Simulation summary

dual cation-doped m-Hf0.5Zr0.5O2 (P21/c) with Y on 6.25% and Ti on 3.12% of cation sites and charge-compensating vacancies on 1.56% of O sites, fully relaxed, single Zr15Hf14Y2TiO63 SQS; r2SCAN+rVV10; mean strain-clamped static permittivity, electronic plus ionic: 18.6; lowest principal clamped static permittivity ε^S: 15.8; intermediate principal low-frequency dielectric constant at constant strain, ionic plus electronic: 19.1; maximum principal value of the clamped static dielectric tensor (constant strain): 20.7
a-InZnO (In:Zn = 1:2), O atom (neighbours In at 2.07 Å (which has 5 O), In at 2.16 Å (6 O), In at 2.19 Å (5 O), In at 2.24 Å (5 O); 2.63 Å from the defect) at interstitial H (charge -1; as H on metal; nearest metals In at 1.9 Å, In at 1.9 Å, In at 3.1 Å, Zn at 3.1 Å and Zn at 3.2 Å); HSE06 ΔSCF on r2SCAN geometries (remark: not checked against measurements; a learned potential made the glass; usually not the lowest form at this charge; without the cell's charged background, about 0.2 eV higher per unit of positive charge); core-electron binding energy shift ΔCEBE of O 1s from the O mean in the defect-free film: 0.02 eV
reaction Ta((CH3)3CNH2)N* → TaN* + (CH3)3CNH2* on N-terminated ε-TaN(10-11); optB88-vdW//rev-vdW-DF2 (remark: this method puts whole depositions too far uphill); ΔE of reaction with adsorbates at infinite separation: -0.19 eV
underdense amorphous InGaZnO4 of density 4.75 g/cm³, O atom (bonded to 1 In, 1 Ga and 1 Zn; 2.64 Å from the defect) at an O vacancy (charge 0; the missing O was bonded to 2 In, 1 Ga and 1 Zn; nearest metals Ga at 2.0 Å, Zn at 2.5 Å, In at 2.6 Å, In at 2.9 Å and Zn at 3.3 Å); r²SCAN (remark: not checked against measurements; a learned potential made the glass; with the core hole its sign may differ); initial-state contribution to the O 1s binding energy shift from the average over O atoms in the defect-free film: 0.04 eV; initial-state contribution to the O 1s binding energy shift, referenced to the same atom with no defect present: 0.06 eV
second transition state in the aqueous cleavage of the Si-O bond of SiF3-OAs(OH)2 (a cluster model of arsenic-doped oxide) by HF with H3O⁺, 3 further explicit waters, etchant at 1 mol/L, its parts already together, associative path; at this point: 2 H transfers; ωB97M-V/SMD//B3LYP-D4; Si(central)–O(leaving) Wiberg index: 0.61; IAO charge on the central Si atom: 2.06 e; q_IAO(leaving O): -0.84 e
the aqueous cleavage of the Si-N bond of Si(OH)3-N(SiH3)2 (a cluster model of silicon nitride) by HF with acetic acid, 3 further explicit waters, etchant at 1 mol/L, its parts already together, associative path; B3LYP-D4/C-PCM (remark: this method missed its lab check; ωB97M-V's Si-N barriers are far below those from measured etch rates); ΔG(lower → upper point) at T = 25 °C using the barrier-determining pair from ωB97M-V: 74.7 kJ/mol
the reaction SiClI* → SiCl* + I* on Si-terminated NiSi2(111); harmonic transition-state theory on optB88-vdW//rev-vdW-DF2 (remark: the same calculation in rev-vdW-DF2 missed its lab check on barriers; no saddle, as the path falls straight to the products); log10 k_fwd (s⁻¹) at 200 °C: 12.7; log10 k_fwd (s⁻¹) at 300 °C: 12.6; log10 k_fwd (s⁻¹) at 400 °C: 12.6; base-10 logarithm of the per-site reverse rate constant in s⁻¹ at 300 °C and unit coverages: 10.6
aqueous-phase scission of the molybdenum–oxygen bond in MoO2(OH)-OMoO2OH (a molecular model for MoO3) by NH3, with 3 extra explicit water molecules and 1 M etchant, route where the new group first attaches to the metal; ωB97M-V/SMD//B3LYP-D4 (remark: this method missed its lab check; includes the metal's uptake of water; the metal may hold too few waters; forms with a further bridge, which can be much lower, were left out); electronic energy of the pre-reaction complex with respect to the separated reactants: -137.8 kJ/mol; TS1 electronic energy relative to infinitely separated reactants (Mo-N bond forming, H transferring): -57.0 kJ/mol; Eel(intermediate) − Eel(separated reactants) with the bond intact and a new non-H2O ligand on the metal: -103.0 kJ/mol; product complex (PC) electronic energy relative to infinitely separated reactants: -82.1 kJ/mol
(2×1) Ge(100) with one hydrogen atom chemisorbed on each atom of the surface dimers, etch step (*Ge)2GeF2 + HF(g) → (*Ge)GeF3 + *GeH (HF breaking the Ge-Ge back bond; once the site has reacted with 1 HF), simulation box with 1.28 nm² in-plane area; rev-vdW-DF2//r2SCAN+rVV10 (remark: not checked against measurements); reactant adsorption energy (negative if bound): -0.44 eV; relative energy of the product (separated reactants = 0): 0.00 eV
pair of neutral F and Cr atoms in vacuum, lowest electronic state found, relative to the separated-atom limit; scalar-relativistic r2SCAN (remark: not checked against measurements); interaction potential at an internuclear distance of 1.5 Å: -3.554 eV
oxygen vacancy in amorphous In–Ga–Zn–O (In:Ga:Zn = 1:3:2), model 5 (168 atoms/cell); HSE06 (remark: a learned potential made the glass; not checked against measurements); migration energy for long-range transport measured from the global-minimum site, charge state +2: 1.61 eV
Cl_O defect in amorphous Ga2O3, at the position of a host O atom formerly bound to Ga (1.79 Å), Ga (1.86 Å) and Ga (1.98 Å); DD-PBE0 (remark: a learned potential made the glass; not checked against measurements; one site in one model; the ion has left its site, so it's more like an interstitial near a neutral vacancy; includes a lasting rearrangement of the glass); charge-state transition level (+1/−1) under the CBM: 0.86 eV
RuAl6 [Cmcm], b is the shortest and c the longest lattice vector; r²SCAN; cell parameter a: 7.466 Å; cell length b: 6.517 Å; c-axis length: 8.935 Å; vs lab value: a = 7.485, b = 6.557, c = 8.971 Å (295 K, powder X-ray diffraction, on the paper's own axes)
amorphous SiO2 with 4.1 OH per nm², reaction O-H* + SiMe3(OMe) → O-SiMe2(OMe)* + CH4 (first ligand exchange), 1.45 nm² cell; transition-state theory on ωB97M-V//r2SCAN+rVV10 (remark: r2SCAN+rVV10 missed its lab check on barriers; a higher saddle may lie on the way; one patch of a glass that a learned potential made; the reference surface relaxed to a lower form); log10 of the rate constant in s⁻¹ from the adsorbed state at 100 °C: -14.0; log10 of the rate constant in s⁻¹ from the adsorbed state at 200 °C: -8.5; log10 of the rate constant in s⁻¹ from the adsorbed state at 300 °C: -4.9; log10 of the rate constant in s⁻¹ from the adsorbed state at 400 °C: -2.4
Pca2₁ Hf0.5Zr0.5O2 with 18.8% Bi on cation sites, compensated by vacancies on 4.69% of O sites, zero external stress, single Hf13Zr13Bi6O61 SQS cell, lowest-lying free (unconstrained) switching path found, 32-f.u. cell; r2SCAN+rVV10; transition-state volume per cation: 35.35 Å3; calculated electronic band gap (at the transition state): 2.82 eV
t-Hf0.5Zr0.5O2 (110) slab in vacuum (P42/nmc, 7 cation layers), orientation given in the axes of a 3.6 × 3.6 × 5.2 Å cell, Hf planes alternating with Zr planes, both faces clean; LDA on r2SCAN+rVV10 geometries (remark: not checked against measurements; the film left that phase as it relaxed, and what it became depends on the search); surface excess energy per unit area relative to the parent crystal, averaged over both sides: 1.647 J m⁻²; total energy relative to the bulk m-phase (P21/c): 469.9 meV per cation; abs. face-to-face vacuum-level offset: 0.09 eV